Measurements on unstrained GaP (F-43m) find a volume of 20.24 Å³/atom (diffraction).
Task: estimate the MS-B86bl result for wurtzite gallium phosphide (space group P6_3mc) ((11-20)-plane biaxial strain: +0.5%).
Answer: V/N 20.8 Å³/atom

Q: What does WC give for Sc2SeS (space group P6_3/mmc)?
A: The V/N is 18.3 Å³/atom.

Q: What does DFT (r2SCAN) give for TaNi2Si2 (space group I4/mmm) (at a pressure of 10 GPa)?
A: The V/N is 12.1 Å³/atom.

Task: estimate the DFT (PBEsol) result for Ti6Al3CN2 (space group Cm).
Answer: V/N 13.1 Å³/atom

Task: estimate the MACE-MPA-0 (machine-learned potential) result for GaAl4P3As2 (space group R3m).
Answer: V/N 21.7 Å³/atom

Q: What does N12 give for AgAuAl2S4 (space group I-4)?
A: The V/N is 20.4 Å³/atom.

Q: What does DFT (PBEsol) give for lithium hexafluoroantimonate (space group Fm-3m)?
A: The V/N is 15.3 Å³/atom.

Task: estimate the DFT (r2SCAN) result for LuPd2Si2 (space group I4/mmm).
Answer: V/N 16.5 Å³/atom